First-principles data

With PBEsol, we obtain for Pt6AgAuZn4 [I4/mmm] (remark: without LO-TO splitting) a highest Γ-point phonon frequency of 222 1/cm.
Calculations on rhombohedral ordered Cd0.625Hg0.375Se0.75Te0.25 [R3m, no. 160] with Stillinger-Weber (force field) (remark: without LO-TO splitting) yield a highest Γ-point phonon frequency of 249 1/cm.
With HSE06, we obtain for hexagonal RhCu6Pt [P-6m2, no. 187] (remark: without LO-TO splitting) a highest Γ-point phonon frequency of 238 1/cm.
Calculations on monoclinic SnGe5Se5Te [P2/m, no. 10] with MACE-MPA-0 (machine-learned potential) (remark: without LO-TO splitting) yield a highest Γ-point phonon frequency of 183 1/cm.
Calculations on orthorhombic AgZn5 [Cmmm, no. 65] with LDA (remark: without LO-TO splitting) yield a highest Γ-point phonon frequency of 234 1/cm.
With HSE06, we obtain for Ir4In3Sn3 [P2/m] (remark: without LO-TO splitting) a highest Γ-point phonon frequency of 204 1/cm.
With SevenNet-0 (machine-learned potential), we obtain for hexagonal IrCu15 [P-6m2, no. 187] (remark: without LO-TO splitting) a highest Γ-point phonon frequency of 251 1/cm.
Calculations on orthorhombic MgGeO3 [Pbca, no. 61] with PBEsol (remark: without LO-TO splitting) yield a highest Γ-point phonon frequency of 891 1/cm. Experimentally, MgGeO3 (Pbca) has a highest zone-centre phonon of 903 cm⁻¹ (powder, micro-Raman spectroscopy).
Calculations on La3GdIn4 [P4/mmm] with PET-OMat-S (machine-learned potential) (remark: without LO-TO splitting) yield a highest Γ-point phonon frequency of 112 1/cm.
With rigid-ion Morse (force field), we obtain for monoclinic ordered Zn2Sn0.5Ge0.5O4 [C2/m, no. 12] (remark: without LO-TO splitting) a highest Γ-point phonon frequency of 831 1/cm.
With PBEsol, we obtain for tetragonal MoCo4Ga3 [P4/mmm, no. 123] (remark: without LO-TO splitting) a highest Γ-point phonon frequency of 270 1/cm.
With N12, we obtain for ZrTiCo2 [Fm-3m] (remark: without LO-TO splitting) a highest Γ-point phonon frequency of 256 1/cm.